First-principles data

* Ru2PtCuAl2 (P4/mmm), (110) surface, 6.4 Å film: HSE density of states N(E) averaged over approximately EF ± 0.2 eV 0.601 states/eV per atom
* Sr2CoWO6 (I4/m): LDA (remark: not the ground state) density of states N(E) averaged over approximately EF ± 0.2 eV 0.484 states/eV per atom, spin polarisation of the electronic states near the Fermi level -97.89 %, highest spin moment of any atom 2.558 Bohr magnetons [experiment: Sr2CoWO6 (P21/c): ordered moment = 2.35 μB (powder, for Co, 4 K, neutron diffraction)]
* Co2SiZn (Fm-3m, No. 225), (110)-oriented surface, 5.9 Å slab: GGA-PBEsol density of states N(E) averaged over approximately EF ± 0.2 eV 0.891 states/eV per atom
* Ag3In3Zn (P63/mmc, No. 194), (0001)-oriented surface, 4.5 Å slab: HISS (remark: doubtful) density of states N(E) averaged over approximately EF ± 0.2 eV 0.451 states/eV per atom
* AuBiMg2Pd4 (R-3m, No. 166): GGA-PBEsol density of states N(E) averaged over approximately EF ± 0.2 eV 0.398 states/eV per atom, stiffness matrix element C11 183.4 GPa, stiffness matrix element C12 105.4 GPa, stiffness matrix element C13 93.93 GPa, stiffness matrix element C33 160.7 GPa, stiffness matrix element C44 21.85 GPa
* Al3Zn2 (P-3m1, No. 164), (11-20)-oriented surface, 9.8 Å slab: GGA-PBEsol density of states N(E) averaged over approximately EF ± 0.2 eV 0.403 states/eV per atom
* Al12Ni (Im-3, No. 204), (001)-oriented surface, 11.2 Å slab: HSE (remark: doubtful) density of states N(E) averaged over approximately EF ± 0.2 eV 0.335 states/eV per atom
* Pd6SiZn (I4/mmm, No. 139), (100)-oriented surface, 10.1 Å slab: GGA-PBEsol (remark: doubtful) density of states N(E) averaged over approximately EF ± 0.2 eV 0.567 states/eV per atom
* CuFePd3 (Cmcm, No. 63), (100)-oriented surface, 3.9 Å slab: GGA-PBEsol density of states N(E) averaged over approximately EF ± 0.2 eV 0.788 states/eV per atom, highest spin moment of any atom 3.320 Bohr magnetons
* Rh2ScSi2 (I4/mmm, No. 139), (100)-oriented surface, 3.9 Å slab: LDA density of states N(E) averaged over approximately EF ± 0.2 eV 0.729 states/eV per atom
* AlB2 (P6/mmm, No. 191), (11-20)-oriented surface, 6.0 Å slab: HSE density of states N(E) averaged over approximately EF ± 0.2 eV 0.184 states/eV per atom
* Al3Nb5 (I4/mcm, No. 140), (101)-oriented surface, 9.1 Å slab: GGA-PBEsol density of states N(E) averaged over approximately EF ± 0.2 eV 0.947 states/eV per atom
* SrMgAg5, (100) film, about 7 Å thick, with Cu for the outermost Ag: BLYP (remark: doubtful) density of states N(E) averaged over approximately EF ± 0.2 eV 0.435 states/eV per atom
* GaMg (P-6m2, No. 187), (11-20)-oriented surface, 6.3 Å slab: HSE (remark: doubtful) density of states N(E) averaged over approximately EF ± 0.2 eV 0.371 states/eV per atom
* CoFe2Ni (R3m, No. 160): r²SCAN+rVV10 density of states N(E) averaged over approximately EF ± 0.2 eV 0.828 states/eV per atom, ⟨vF⟩ 3.137 10⁵ m/s, spin polarisation of the electronic states near the Fermi level -68.06 %, highest spin moment of any atom 2.869 Bohr magnetons
* AsRhTi, (110)-cut slab, thickness t ≈ 8 Å (ordered-cell indices), Bi substitution at the outermost As sites: WC density of states N(E) averaged over approximately EF ± 0.2 eV 0.484 states/eV per atom
* ordered Ti2In0.5Ga0.5 (C2/m, No. 12), (100)-oriented surface, 13.5 Å slab: GGA-PBEsol density of states N(E) averaged over approximately EF ± 0.2 eV 1.402 states/eV per atom
* CrIrNi, (010)-cut slab, thickness t ≈ 8 Å (ordered-cell indices), V substitution at the outermost Cr sites: HSE density of states N(E) averaged over approximately EF ± 0.2 eV 0.559 states/eV per atom
* TiNiGe2 (P4/nmm), (100) surface, 7.4 Å film: r²SCAN density of states N(E) averaged over approximately EF ± 0.2 eV 0.776 states/eV per atom
* Cu2MgPdSc4 (R-3m, No. 166), (11-20)-oriented surface, 7.0 Å slab: GGA-PBEsol density of states N(E) averaged over approximately EF ± 0.2 eV 1.098 states/eV per atom
* BiO2Sc2 (I4/mmm, No. 139), (101)-oriented surface, 3.5 Å slab: HSE density of states N(E) averaged over approximately EF ± 0.2 eV 0.258 states/eV per atom
* Ga4PdPtSc2 (Amm2, No. 38), (010)-oriented surface, 10.6 Å slab: GGA-PBEsol density of states N(E) averaged over approximately EF ± 0.2 eV 0.570 states/eV per atom
* La3Pd2Sn4 (C2/m): r²SCAN density of states N(E) averaged over approximately EF ± 0.2 eV 0.503 states/eV per atom
* Ta5Nb4Pt, (110) film, about 9 Å thick ({110} on the underlying cubic axes), with V for the outermost Nb: r²SCAN density of states N(E) averaged over approximately EF ± 0.2 eV 1.152 states/eV per atom
* AgAl4 (I4/mmm, No. 139): r²SCAN (remark: doubtful) density of states N(E) averaged over approximately EF ± 0.2 eV 0.305 states/eV per atom
* Al2Cu4Zr3 (C2/m, No. 12): GGA-PBEsol density of states N(E) averaged over approximately EF ± 0.2 eV 0.898 states/eV per atom
* Mo5Ta4Ti (P4/mmm, No. 123), (110)-oriented surface, 9.0 Å slab: r²SCAN+D3(BJ)-ATM density of states N(E) averaged over approximately EF ± 0.2 eV 0.888 states/eV per atom
* CrCu3Pd3 (P63/m, No. 176), (0001)-oriented surface, 11.0 Å slab: GAM (remark: not the ground state) density of states N(E) averaged over approximately EF ± 0.2 eV 0.678 states/eV per atom, spin polarisation of the electronic states near the Fermi level 55.17 %, highest spin moment of any atom 3.689 Bohr magnetons
* CuZn8 (I4/mmm), (110) surface, 11.4 Å film: HSE12s (remark: doubtful) density of states N(E) averaged over approximately EF ± 0.2 eV 0.282 states/eV per atom
* MoCr, (110) film, about 10 Å thick, with W for the outermost Cr: GGA-PBEsol density of states N(E) averaged over approximately EF ± 0.2 eV 0.903 states/eV per atom
* NNb3Si (Cmcm, No. 63), (110)-oriented surface, 12.5 Å slab: r²SCAN+rVV10+SOC density of states N(E) averaged over approximately EF ± 0.2 eV 0.543 states/eV per atom
* ScNi2P2 (I4/mmm), (100) surface, 3.7 Å film: HSE03 density of states N(E) averaged over approximately EF ± 0.2 eV 0.467 states/eV per atom